DFT results

rhombohedral Mn2Ni3 [R-3m, #166], (10-10)-plane biaxial strain: -3.6% / PET-OMat-S (machine-learned potential) / volume per atom: 10.3 Å3/atom
hexagonal AsC2Hf4Se [P-6m2, #187], (0001)-plane biaxial strain: -0.75% / GGA-PBEsol / volume per atom: 15.4 Å3/atom
tetragonal AlFe2GaIr4 [P4/mmm, #123] / GGA-PBEsol / volume per atom: 13.4 Å3/atom
Zr2CoAs2 [P63/mmc] / PET-OMat-S (machine-learned potential) / volume per atom: 17.6 Å3/atom
rhombohedral CuNi2Sn4 [R-3m, #166] / GGA-PBEsol / volume per atom: 18.4 Å3/atom
V2MoC2 [Cmc21] / SevenNet-l3i5 (machine-learned potential) / volume per atom: 10.3 Å3/atom
orthorhombic CaLaPt2Si4 [Amm2, #38] / optB88-vdW / volume per atom: 19.5 Å3/atom
BiPOS2 [P4/nmm] / vdW-DF2 / volume per atom: 20.7 Å3/atom
tetragonal AlNbW2 [P4/mmm, #123], ordered, space group P4/mmm, 67% unlike pairs / r2SCAN+SOC / volume per atom: 16.1 Å3/atom
L12 YPt3 [Pm-3m] / r²SCAN / volume per atom: 17.2 Å3/atom [observed: volume = 16.93 Å³/atom (diffraction)]
HfZrGeSe6 [P3m1] / PET-OMat-S (machine-learned potential) / volume per atom: 22.5 Å3/atom
tetragonal NiRu2W [P4/mmm, #123] / rMS-RPBEl / volume per atom: 13.3 Å3/atom
hexagonal GaN2Ni4Zn [P-6m2, #187] / PET-OMat-S (machine-learned potential) / volume per atom: 10.7 Å3/atom
Cu2MnTiS4 [Fmm2] / SevenNet-0+D3(BJ) (machine-learned potential) / volume per atom: 18.4 Å3/atom
Ga3Cu3SeS5 [P31m] / PET-OMat-S (machine-learned potential) / volume per atom: 18.0 Å3/atom
zircon-type ZrSiO4 / DFT-LDA / volume per atom: 10.7 Å3/atom [observed: volume = 10.94 Å³/atom (diffraction)]
Rb2SnPbAsBi [Cm] / r²SCAN / volume per atom: 38.3 Å3/atom
CoRu [R-3m], at 9 GPa / r²SCAN / volume per atom: 11.6 Å3/atom
tetragonal CGa2V6 [I4/mmm, #139], (100)-plane biaxial strain: +0.75% / PET-MAD-S 1.6 (machine-learned potential) / volume per atom: 12.9 Å3/atom
rhombohedral GeHgO3 [R-3c, #167] / GGA-PBEsol / volume per atom: 10.8 Å3/atom
orthorhombic Cr3Mo [Cmcm, #63] / MACE-MPA-0 (machine-learned potential) / volume per atom: 12.9 Å3/atom
monoclinic Al3As4In3P2 [Cm, #8], under an applied pressure of 2 GPa / r²SCAN / volume per atom: 24.0 Å3/atom
trigonal Mg4SSe3 [P3m1, #156] / PET-OMat-S (machine-learned potential) / volume per atom: 25.9 Å3/atom
monoclinic S4Se2Sn2Zr [C2/m, #12], (001)-plane biaxial strain: -1.5% / PET-MAD-S 1.6+D3(BJ) (machine-learned potential) / volume per atom: 23.6 Å3/atom